Calculated properties

HSE06+rVV10 on r²SCAN+rVV10 geometries run on single Au atom on freestanding 1H-WS2 monolayer with two adjacent S column vacancies (four S atoms missing) (remark: not checked against measurements) finished: barrier to pass through the sheet from where it lands = 3.01 eV
r2SCAN run on cubic Ir in Fm-3m, #225, free-standing 1.78 nm thick (111) film, 8 atomic layers thick, top surface covered by an ordered nitrogen overlayer at 7.8 atoms nm⁻² (remark: not checked against measurements; the adsorbed layer is unstable against desorbing as molecules) finished: adsorption energy per N atom (against ½ N2, negative if bound, without zero-point energy) = 0.25 eV
r²SCAN+rVV10 run on single Cu atom on a pristine 2D GaS sheet, one monolayer thick and freestanding, at the highest point of the minimum-energy path through the sheet finished: distance from the sheet's mid-plane = 1.45 Å, Bader charge of Cu = 0.13 e, Hirshfeld moment of Cu = 0.17 μB, net spin moment = 1 μB, shortest Cu-Ga distance = 2.31 Å, shortest Cu-S distance = 2.33 Å
r²SCAN+rVV10 run on amorphous Si3N4 with 4.3 NH2 and 4.3 NH per nm², reaction N-[C4H8O]* + Hf(NEtMe)4 → N-Hf(NEtMe)3* + [C4H8O]NEtMe* (Hf(NEtMe)4 = tetrakis(ethylmethylamido)hafnium) at a full inhibitor layer of butanal (bound by butanal → C4H8O*; 0.9 per nm²), 1.16 nm² cell (remark: an unconfirmed saddle; one patch of a glass that a learned potential made; the slab has a lower form) finished: Bader charge of the reacting C atom at the transition state = 0.83 e, Bader charge of the reacting Hf atom at the transition state = 2.50 e
r²SCAN+rVV10 run on Ru(0001) with one hcp-bound O atom per four top-layer Ru atoms (2×2 periodicity), F atom (bonded to W, and to Ru of the surface; one of 2 alike) of intact adsorbed WF6, adsorbed at an areal density of 0.99/nm² (remark: partly dissociated, with a bond stretched by over 18%; a bond of the surface opens) finished: bond length F-W = 2.19 Å, bond length F-Ru (to the surface) = 2.03 Å, height above the adsorbate-free surface's top heavy atom = 0.8 Å
r2SCAN run on In-Ga-O in the amorphous phase (In:Ga at. ratio 3:1), O atom (bonded to 3 In; 2.98 Å from the defect) at interstitial H (charge -1; as a hydroxyl; nearest metals In at 2.5 Å, In at 2.5 Å, In at 2.8 Å, In at 3.0 Å and In at 3.1 Å) (remark: such values missed their lab check; a learned potential made the glass; it may ionize in a larger cell; metals trap two of the electrons, and in HSE06 such forms are almost never as stable as charge +1; includes a lasting rearrangement of the glass) finished: quadrupole coupling C_Q of ¹⁷O = 4.69 MHz, field-gradient asymmetry η = 0.43
harmonic transition-state theory on RPBE//rev-vdW-DF2 run on CH3CHO* dissociation to CH3CO* + H* at the (111) surface of rhodium (remark: the saddle is mainly another motion than the bond's breaking) finished: log10 of the forward rate constant in s⁻¹ (200 °C) = 12.5, log10 of the forward rate constant in s⁻¹ (300 °C) = 12.7, log10 of the forward rate constant in s⁻¹ (400 °C) = 12.9, log10 of the backward rate constant in s⁻¹ (300 °C, per site at unit coverages) = 4.2, log10 of the reaction probability per collision from the gas (300 °C) = -5.8
binary-encounter-Bethe (BEB) theory on Hartree-Fock orbitals with an ωB97M-V threshold run on gaseous AlEt2Cl, name: chlorodiethylaluminium (remark: not checked against measurements) finished: total electron-impact ionization cross section at 70 eV = 17.2 Å², total electron-impact ionization cross section at 100 eV = 16.5 Å², total electron-impact ionization cross section at 200 eV = 12.8 Å², total electron-impact ionization cross section at 500 eV = 7.36 Å², total electron-impact ionization cross section at 1000 eV = 4.42 Å²
a mean-field microkinetic model on rev-vdW-DF2 (worse than guessing on published processes) run on thermal ALD of Ni2Si on Ni-terminated δ-Ni2Si(100) (axes b < a < c) from NiCp(NO), then SiH4, then H2, doses: 10 Pa for 2 s then 100 Pa for 10 s then 100 Pa for 10 s, with 5 s purges (remark: this model missed its lab check; the precursor already loosens a ligand as it lands; the model has no sink for the precursor's carbon, so any that stays limits growth; saturation is unsure, as dense layers rebuild the surface; self-limited growth, off the film's composition, with solid SiO2 favoured) finished: net Ni growth per cycle (100 °C) = 2.1 atoms/nm², net Si growth per cycle (100 °C) = 4.2 atoms/nm²
B3LYP-D4/C-PCM run on aqueous [Ga(H2O)5-OH2]³⁺, starting structure, before any attack on the bond at the dash (remark: continuum solvation is poor at so high a charge) finished: Ga-O distance (bond to the leaving group) = 1.993 Å
ωB97M-V/SMD//B3LYP-D4 with 12 explicit outer waters run on acid–base equilibrium [Sn(OH)(H2O)5]³⁺ ⇌ H⁺ + [Sn(OH)2(H2O)4]²⁺ in aqueous medium (remark: this method missed its lab check; the method's mean absolute error on like measurements is 1.6 log units) finished: pKa at 25 °C = -2.0, standard Gibbs energy of reaction at 25 °C = -11.2 kJ/mol
ωB97M-V/SMD//B3LYP-D4 run on cleavage of the Si–C bond in SiF3-CH3, a molecular model of low-k organosilicate glass, by aqueous HF, no further explicit waters, etchant at 1 mol/L, direct path with no adduct (remark: this method missed its lab check) finished: Gibbs energy of the reactant complex relative to the separated reactants (25 °C) = 21.3 kJ/mol, Gibbs energy of the transition state relative to the separated reactants (Si-F forms, Si-C breaks and H transfer, 25 °C) = 168.4 kJ/mol, Gibbs energy of the product complex relative to the separated reactants (25 °C) = -71.5 kJ/mol
r2SCAN run on amorphous InGaZnO4 of low density (5.24 g/cm³), O atom (bonded to 2 In and 1 Zn; 3.00 Å from the defect) at interstitial H (charge -1; as H on metal; nearest metals Ga at 1.6 Å, Zn at 1.8 Å, Ga at 3.0 Å, Zn at 3.2 Å and Ga at 3.3 Å) (remark: not checked against measurements; a learned potential made the glass; usually not the lowest form at this charge; without the cell's charged background, about 0.2 eV higher per unit of positive charge; with the core hole its sign may differ) finished: initial-state O 1s binding-energy shift (relative to its element's mean in the defect-free film) = -0.06 eV, initial-state O 1s binding-energy shift (relative to the same atom without the defect) = 0.12 eV
HSE06 run on Mg adatom defect in free-standing monolayer WSe2 (2H phase) finished: most stable charge with Fermi level in mid gap = 0.00 e, highest stable charge = 1 e, lowest stable charge = 0.00 e
RPBE//rev-vdW-DF2 run on reaction NbCp(CO)2* → Nb(CO)2* + (Cp)* on Si-terminated NbSi2(10-12) (remark: this method puts whole depositions too far uphill) finished: reaction energy (each species adsorbed separately) = 0.52 eV
optB88-vdW//rev-vdW-DF2 run on dissociation of adsorbed MoOBr3 into adsorbed MoOBr2 and Br on C-precovered Mo(110) (8.9 C atoms per nm²), surface cell area 1.12 nm² (remark: this method puts whole depositions too far uphill; the surface itself rearranges; an adsorbed state may be short-lived; the layer rearranges into a higher form than its reference, and a lower one may exist; the layer rearranges into a lower form than its reference; the layer has a lower arrangement that the search missed; may include a further rebuilding of the surface) finished: reaction energy (each species adsorbed separately) = -1.23 eV
ωB97X-D3(BJ) run on gaseous GaHMe, name: hydrido(methyl)gallium finished: zero-point energy = 1.105 eV, lowest harmonic wavenumber = 109 cm-1, highest harmonic wavenumber = 3168 cm-1
r²SCAN+rVV10 run on unsupported (-101) nanosheet comprising 8 cationic layers of m-ZrO2 (P21/c), 3 O adsorbed as peroxide per 35 Å² cell on each surface (remark: not checked against measurements) finished: mean bond length of peroxide O bound to 3 cations (at the surface) = 2.22 Å, mean Bader charge of peroxide O bound to 3 cations (at the surface) = -0.76 e
LAK + Boltzmann transport with a constant relaxation time run on BaAuSn3 in I4mm, r2SCAN structure (remark: the same calculation in r2SCAN missed its lab check on Hall coefficients for a constant mean free path; so anisotropic that a polycrystal's value can lie far from the mean) finished: ordinary weak-field Hall coefficient at 295 K (negative if electron-like) (field along a) = 9.46 ×10⁻¹⁰ m³/C, ordinary weak-field Hall coefficient at 295 K (negative if electron-like) (field along c) = 7.94 ×10⁻¹⁰ m³/C, ordinary weak-field Hall coefficient at 295 K (negative if electron-like) (averaged over directions) = 8.95 ×10⁻¹⁰ m³/C
RPBE-D3//r²SCAN+rVV10 run on CH4 on Ge(100)-(2×1) where every dimer carries one OH on one atom and one H on the other, the OH always on the same side of the row, associative (non-dissociative) adsorption at 0.78 nm⁻² (remark: not checked against measurements) finished: adsorption energy (negative if bound) = -0.16 eV
transition-state theory with Eckart tunneling on ωB97M-V//ωB97X-D3(BJ) run on gas-phase ligand exchange SiH3N(CH3)2 + Zn(C2H5)2 → SiH3CH2CH3 + Zn(N(CH3)2)(C2H5) (remark: not checked against measurements) finished: log10 of the reaction probability per collision (100 °C, high-pressure limit) = -16.7, log10 of the reaction probability per collision (200 °C, high-pressure limit) = -14.7, log10 of the reaction probability per collision (300 °C, high-pressure limit) = -13.4, log10 of the reaction probability per collision (400 °C, high-pressure limit) = -12.4
r²SCAN+rVV10 run on P4mm KNbO3(001) slab between two IrO2-terminated SrIrO3(001) electrodes held at the same potential, 17 cation planes thick, ending in KO, cubic perovskite SrIrO3 strained to fit the film, abrupt single-domain model, at the interface that the polarization points away from (remark: not checked against measurements) finished: distance from the film's outermost cations to the electrode's first plane = 2.06 Å, buckling of the electrode's first plane = 0.23 Å, Bader charge of the nearer half of the electrode = 0.63 e/nm², mean Bader charge of the film's outermost O = -1.05 e, greatest height of the film's O beyond its outermost cations = -0.01 Å
rev-vdW-DF2 run on SiH2I adsorbed on Co/Si-terminated CoSi2(110) finished: shortest bond from adsorbate Si to surface Co = 2.25 Å, shortest bond from adsorbate I to surface Co = 2.66 Å, Si-H bond length within the adsorbate = 1.50 Å, Si-I bond length within the adsorbate = 2.71 Å
CCSD(T)//ωB97X-D3(BJ) run on gaseous Ta(NEtMe), name: (ethylmethylamido)tantalum (remark: not checked against measurements) finished: vertical electron affinity = 0.19 eV, adiabatic electron affinity = 0.28 eV, anion vertical detachment energy = 0.34 eV
r2SCAN run on Zr2CS MAX phase in P63/mmc finished: lattice constant a = 3.428 Å, lattice constant c = 12.197 Å; vs lab value: a = 3.396, c = 12.11 Å (diffraction)
PBEsol on HSE06 geometries run on alpha-Al2O3 in R-3c, #167, magnesium atom occupying an aluminum lattice site, charge 0, spin 1/2, about C1 symmetry, nucleus: O with 3 Al at 1.81 to 1.93 Å and 1 Mg at 1.94 Å, 2.95 Å from the atom with the most spin finished: isotropic ¹⁷O hyperfine coupling a = -0.52 MHz, axial ¹⁷O hyperfine coupling b (A∥ = a + 2b) = -5.11 MHz, quadrupole coupling eQVzz/h of ¹⁷O = 2.44 MHz, net spin on the atom (in its Voronoi cell) = 0.030 electrons
binary-encounter-Bethe (BEB) theory on Hartree-Fock orbitals with an ωB97M-V threshold run on gaseous GeCl2(PH3), name: dichloro(phosphine)germanium (remark: not checked against measurements) finished: peak total electron-impact ionization cross section = 14.6 Å², electron energy at the peak of the ionization cross section = 64 eV
transition-state theory with Eckart tunneling on ωB97M-V//ωB97X-D3(BJ) run on gas-phase reaction Hf(CH3O)3Cp + SiH(NH2)3 → HfH(CH3O)3 + Si(NH2)3(cyclo[CHCHCHCHCH]), second reactant: a molecular model of a hydride on nitride; surface modeled: silicon nitride (remark: not checked against measurements; another of the model's groups binds in the highest saddle, which may lie too low) finished: log10 of the rate constant in cm³ molecule⁻¹ s⁻¹ (100 °C, high-pressure limit) = -31.0, log10 of the rate constant in cm³ molecule⁻¹ s⁻¹ (200 °C, high-pressure limit) = -28.0, log10 of the rate constant in cm³ molecule⁻¹ s⁻¹ (300 °C, high-pressure limit) = -26.0, log10 of the rate constant in cm³ molecule⁻¹ s⁻¹ (400 °C, high-pressure limit) = -24.6
B2GP-PLYP-D3(BJ)//ωB97X-D3(BJ) run on gas-phase dissociative ionization e⁻ + InMe(NiPr2) → In(NiPr2)⁺ + CH3 + 2 e⁻ (remark: not checked against measurements) finished: thermochemical threshold energy at 0 K = 7.26 eV
B2GP-PLYP-D3(BJ)//ωB97X-D3(BJ) run on gas-phase electron–MoCl4I collision process yielding the MoCl3I⁺ fragment ion, a neutral Cl atom and 2 free electrons (remark: not checked against measurements) finished: thermochemical threshold energy at 0 K = 10.32 eV
PBEsol run on c-BN, phosphorus atom occupying a nitrogen lattice site, electrically neutral finished: on-site force constant of P (in any direction) = 47.6 eV/Å²
rev-vdW-DF2//r²SCAN+rVV10 run on rearranged bare (010)-oriented beta-Ga2O3 surface that has adsorbed 0.7 × 10¹⁴ HF molecules/cm², 1.37 nm² surface cell (remark: a rebuilt layer, which a real surface needn't reach) finished: shift of the vacuum level from the unmodified surface (against the potential deep in the slab) = -0.27 eV